{"formula": "Sr₆LaCr(BO₃)₆", "sg": "R3̄", "xc": "HSE06", "computed smallest direct band-gap energy Eg,dir [eV]": 5.36, "mass per unit volume [g/cc]": 4.34, "decomposition energy (negative if stable) [meV per atom]": -2}
{"formula": "DyCu3Mn4O12", "sg": "Im-3", "xc": "r²SCAN", "remark": "4f levels left out", "computed energy band gap [eV]": 0.00}
{"formula": "GaN (gallium(III) nitride)", "case": "(101̄0) slab", "lab value": "electron affinity 4.06 eV ((10-10) face, scanning tunnelling spectroscopy in vacuum); GaN (P63mc): ionisation energy 7.5 eV (p-type; sum of electron affinity and band gap)", "xc": "r2SCAN+rVV10", "electron affinity (semilocal DFT) [eV]": 3.66, "semilocal ionisation potential IP = E_vac − EV [eV]": 6.01}
{"formula": "Ca₆TiO₈", "sg": "Fm3̄m", "xc": "r2SCAN+U", "shear modulus G [GPa]": 78, "Young modulus [GPa]": 190}
{"formula": "Ba₂FeUO₆", "sg": "Fm3̄m", "case": "interstitial H atom", "xc": "r2SCAN+U", "binding energy of an extra hydrogen atom to the host lattice [eV]": -0.71, "relaxation volume of one H interstitial [Å³]": 9.3, "Δμ_tot of the cell upon incorporation of a single H atom [μ_B]": -1}
{"formula": "V₄GaC₃", "sg": "P6₃/mmc", "xc": "PBEsol", "mass per unit volume [g/cc]": 6.33, "decomposition energy (negative if stable) [meV per atom]": -4, "N(EF) [per eV per atom]": 0.32}
{"formula": "beta-lead monoxide", "case": "Tl-on-Pb substitution", "xc": "r2SCAN+rVV10, against HSE06's band edges", "deepest defect level measured from the nearest band edge [eV]": 0.90, "defect donor level below the conduction band edge [eV]": 2.07, "acceptor charge transition level referenced to the VBM [eV]": 0.90, "classical capture barrier [eV]": 0.47, "E_peak of the acceptor emission [eV]": 1.24}
{"formula": "TaSi", "sg": "Cmcm", "xc": "r²SCAN", "average volume per atom [Å^3/atom]": 15.1}
{"formula": "M-yttrium tantalate", "lab value": "optical gap 5.0 eV (single crystal, absorption edge from Tauc plots of polarized transmittance)", "xc": "HSE06", "computed smallest direct band-gap energy Eg,dir [eV]": 5.92}
{"formula": "(102) Rh₃Pd surface", "sg": "P4/mmm", "xc": "r²SCAN", "work function Φ [eV]": 5.15}
{"formula": "PtGa24B7N32", "sg": "P1", "xc": "r²SCAN", "mass per unit volume [g/cc]": 6.04, "decomposition energy (negative if stable) [meV per atom]": 267, "atomisation energy per atom [eV/atom]": 4.75}
{"formula": "Cu₈Si", "sg": "Cmcm", "xc": "r2SCAN+rVV10", "mass per unit volume [g/cc]": 8.71, "decomposition energy (negative if stable) [meV per atom]": 8, "atomisation energy per atom [eV/atom]": 4.25, "N(EF) [per eV per atom]": 0.25}
{"formula": "La₂PdGa₃", "sg": "Cm", "xc": "r²SCAN", "formation energy [eV/atom]": -0.80}
{"formula": "lautite (CuAsS)", "lab value": "formation enthalpy -64.3 kJ/mol (at 298 K, by electromotive force measurements)", "xc": "r²SCAN", "formation energy [eV/atom]": -0.24}
{"formula": "Rh₂AgZn₃", "sg": "Cmmm", "xc": "r2SCAN+rVV10", "shear modulus G [GPa]": 75, "Young modulus [GPa]": 196}
{"formula": "Co₂CuSnGe", "sg": "Pmma", "xc": "r2SCAN+rVV10", "shear modulus G [GPa]": 80, "Young modulus [GPa]": 206}